Simulation summary

1. As3Ga4In2Sb3 (P3m1, no. 156): DFT-PBEsol formation energy -0.17 eV per atom
2. AgCuIn2 (I4/mmm, no. 139): r2SCAN-L formation energy 0.12 eV per atom
3. BrCs2IK2O (I4mm, no. 107): r2SCAN+D3(BJ)-ATM formation energy -1.73 eV per atom
4. η-N2Ti3: DFT-HSE06 formation energy -1.62 eV per atom
5. AgH6RhSr (F-43m, no. 216): RPA@r2SCAN formation energy -0.28 eV per atom
6. AlVZn2 (P4/mmm, no. 123): DFT (LDA) (remark: doubtful: it includes the strain energy of another functional's geometry) formation energy -0.17 eV per atom
7. CN2Ta3 (P-62m, no. 189): DFT-r2SCAN formation energy -1.02 eV per atom
8. AsBa4BiO (I4mm, no. 107): DFT-r2SCAN formation energy -1.75 eV per atom
9. BiClI5In2K (P1, no. 1): DFT (LDA) (remark: doubtful: it includes the strain energy of another functional's geometry) formation energy -0.92 eV per atom
10. MgRuSn (Pmmm, no. 47): PET-OMat-S (machine-learned potential) formation energy -0.14 eV per atom
11. AsSI (P21/m): rVV10 formation energy -0.40 eV per atom
12. ordered Sc0.375In0.375Ga0.25N (P2/m, no. 10): r2SCAN+D3(BJ)+SOC formation energy -0.85 eV per atom
13. calcium metaniobate (C2/m, no. 12): rSCAN (remark: doubtful: it includes the strain energy of another functional's geometry) formation energy -3.02 eV per atom [lab value: CaNb2O6 (Pbcn): formation enthalpy = -2664 kJ/mol (powder, 298.15 K)]
14. Pb3Cd2S2Se3 (R3m): DFT-HSE06 formation energy -0.59 eV per atom
15. ordered Pd5Zn0.5Cd0.5 (C2/m, no. 12): DFT-HSE06 formation energy -0.29 eV per atom
16. Cu3Ir2Mo3 (Amm2, no. 38): DFT-r2SCAN (remark: doubtful: it includes the strain energy of another functional's geometry) formation energy 0.15 eV per atom
17. ordered TlSi0.25Ge0.75P (Cm, no. 8): DFT-HSE06 formation energy 0.14 eV per atom
18. ordered Cd0.125Hg0.5Zn0.375Se (R3m, no. 160): DFT-r2SCAN formation energy -0.51 eV per atom
19. AlB2FeO6 (R-3, no. 148): r2SCAN+rVV10 (remark: not the ground state) formation energy -2.58 eV per atom
20. MgZn2Zr (P4/mmm, no. 123): SOGGA formation energy -0.20 eV per atom
21. F6LiRu (R-3, no. 148): AM05 formation energy -2.12 eV per atom
22. SrMo2Si2C (P4/mmm): DFT-PBEsol formation energy -0.34 eV per atom
23. Al4Co3Ni (Im-3m, no. 229): MACE-MPA-0 (machine-learned potential) formation energy -0.61 eV per atom
24. CaGeNiSn2 (I4mm, no. 107): r2SCAN+rVV10 formation energy -0.41 eV per atom
25. In4NP2As (Cm): MACE-MPA-0 (machine-learned potential) formation energy -0.08 eV per atom
26. Ga2Al2BP5 (R3m): optB88-vdW (remark: doubtful: it includes the strain energy of another functional's geometry) formation energy -0.41 eV per atom
27. BaCl3Cs (P4/mbm, no. 127): DFT-HSE06 formation energy -2.48 eV per atom
28. BiCaIO2 (I4mm, no. 107): SOGGA11 formation energy -1.39 eV per atom
29. Ru5V (Cmmm, no. 65): MACE-MPA-0 (machine-learned potential) formation energy 0.00 eV per atom
30. Cu3Pt (C2/m, no. 12): DFT-PBEsol formation energy -0.10 eV per atom [lab value: Cu3Pt (Pm-3m): formation enthalpy = -43.19 kJ/mol (powder, direct synthesis calorimetry)]
31. GeHf2Si2V (Cmmm, no. 65): DFT-r2SCAN formation energy -0.33 eV per atom
32. Mg4SSe2Te (P-4m2): WC (remark: doubtful: it includes the strain energy of another functional's geometry) formation energy -1.17 eV per atom